Calculated properties

| Compound | Space group | Case | Method | Remark | Result | measured |
|---|---|---|---|---|---|---|
| Ni₄Pd₃ | I4/mmm | - | r2SCAN | - | lowest optical phonon frequency at Γ (imaginary shown as negative) 81.94 cm⁻¹ | - |
| Co₂Rh₃Pt₂ | C2/m | - | AM05 | doubtful: it includes the strain energy of another functional's geometry | E_f 0.01 eV/atom | - |
| LiNbO3-type magnesium titanate | R3c | - | PBEsol | - | effective mass of electrons 1.82 m0 | - |
| Cs₃ReO₄ | I-42m | - | PBEsol | - | atomic volume 23.4 Å³/atom | - |
| IrCo₄Ag | P3m1 | - | MACE-MPA-0 (machine-learned potential) | - | E_f 0.19 eV/atom | - |
| Nb₂O₅ (niobium pentoxide) | Pmma | +2% equibiaxial strain in (001) | r2SCAN+rVV10 | - | harmonic mean of the directional hole effective masses 1.864 m0 | - |
| CoMn₇B₄ | Amm2 | - | r2SCAN | doubtful | density of states within about 0.4 eV of the Fermi energy 0.685 states/eV per atom; near-E_F spin polarization 5.76 %; highest spin magnetic moment among all atomic sites 2.619 μB | - |
| Mo₄Co₃Ir | Pmm2 | 4 GPa | PBEsol | - | density of states within about 0.2 eV of the Fermi energy 0.904 states/eV per atom | - |
| AgInZnSiTe₄ | I-4 | - | PBEsol | doubtful: the cell is unstable against strain in DFT | second-order elastic constant C11 47.65 GPa; second-order elastic constant C12 44.36 GPa; second-order elastic constant C13 36.34 GPa; second-order elastic constant C33 40.62 GPa; second-order elastic constant C44 -17.83 GPa | - |
| C₄H₃OsO₄P | Cc | - | r2SCAN+rVV10 | - | calculated E_gap 3.30 eV | - |
| Ti3Re8Al | P3m1 | - | optB88-vdW | doubtful: the average over energy may be far from the value at the Fermi level itself, and can even change the other way | density of states within about 0.4 eV of the Fermi energy 0.830 states/eV per atom | - |
| MnFe₄Pt₃ | Pm | -1% equibiaxial strain in (001) | r2SCAN | - | density of states within about 0.4 eV of the Fermi energy 0.666 states/eV per atom; highest spin magnetic moment among all atomic sites 3.812 μB; strain energy 2.774 meV per atom; average of the two in-plane principal stresses (tension taken as positive) -3.240 GPa | - |
| C₈H₈N₂O₂ | C2/c | 3 GPa | HSE06+D3(BJ) | without LO-TO splitting | highest Γ-point phonon frequency 3266 cm⁻¹ | - |
| SrPtS₂O | Cmcm | - | PBEsol | doubtful: the gap is so narrow that the bands may be crossed or inverted | calculated E_gap 0.13 eV | - |
| Fe₄Co₅ | I4/mmm | - | PBEsol+DMFT | - | largest screened d-shell local moment in the paramagnetic phase 2.231 μB; instantaneous d-shell moment (maximum over sites) 2.580 μB | - |
| PtCoAl | C2/m | - | r2SCAN | - | density of states within about 0.2 eV of the Fermi energy 0.533 states/eV per atom; near-E_F spin polarization -50.46 %; highest spin magnetic moment among all atomic sites 1.709 μB | - |
| NaCa₄Ta₃O₁₂ | Im-3m | - | MACE-MPA-0 (machine-learned potential) | without LO-TO splitting | highest Γ-point phonon frequency 870 cm⁻¹ | - |
| Mg₂Sc₂Co | I4/mmm | - | BEEF-vdW | - | magnetization M 0.13 Bohr magnetons per atom | - |
| Ga4TeSe3 | Cm | +0.8% uniaxial strain along [010] | rev-vdW-DF2 | - | harmonic mean of the directional hole effective masses 0.166 m0; strain energy 0.349 meV per atom; σ_uniaxial (tensile > 0) 0.577 GPa | - |
| Ga₂Se₂Te | I4₁md | -0.75% equibiaxial strain in (001) | HSE06 | - | ε_⊥ (normal to the (001) plane) 0.389 % | - |
| Nd2ScNO3 | I4mm | - | PBEsol+U+SOC | doubtful | harmonic mean of the directional hole effective masses 0.591 m0 | - |
| Ni2GeO4 | Fd-3m | -3% uniaxial strain along [110] | vdW-DF2 | - | magnetization M 0.57 Bohr magnetons per atom | - |
| CaLiAs | P-6m2 | - | PBEsol | - | bulk elastic modulus 45 GPa | - |
| Co3CuAl4 | P4/mmm | +2.4% uniaxial strain along [100] | MACE-MPA-0 (machine-learned potential) | - | strain energy 3.275 meV per atom; σ_uniaxial (tensile > 0) 3.517 GPa | - |
| chalcopyrite silver aluminum selenide | - | - | HSE06 | - | E_f -0.78 eV/atom | - |
| Zr₅Co₂SiGe₃ | P3m1 | - | PBEsol | - | density of states within about 0.4 eV of the Fermi energy 0.718 states/eV per atom; near-E_F spin polarization -10.29 %; highest spin magnetic moment among all atomic sites 0.828 μB | - |
| V₃Re₂Al | P4/mmm | - | PET-OMat-S (machine-learned potential) | - | lowest optical phonon frequency at Γ (imaginary shown as negative) 101.3 cm⁻¹ | - |
| Cd₅Hg₃S₈ | P3m1 | P3m1 ordering, 38% unlike pairs | HSE06 | - | calculated E_g^dir 1.136 eV; median of the optical transition energies 5.781 eV | - |
| NbO (niobium monoxide) | Pm-3m | - | PBEsol | - | atomic volume 12.3 Å³/atom | volume 12.44 Å³/atom (diffraction) |
| CaV₂O₆ (calcium metavanadate) | P-31m | - | r2SCAN | - | E_f -2.77 eV/atom | CaV2O6 (C2/m): formation enthalpy -2330 kJ/mol (298 K) |
| PtSeS | Pm | Pm ordering, 46% unlike pairs | r2SCAN+D3(BJ) | - | atomic volume 20.5 Å³/atom | - |
| Ba₃La₆CoNi₂ | P-31m | - | PBEsol | - | atomic volume 35.2 Å³/atom | - |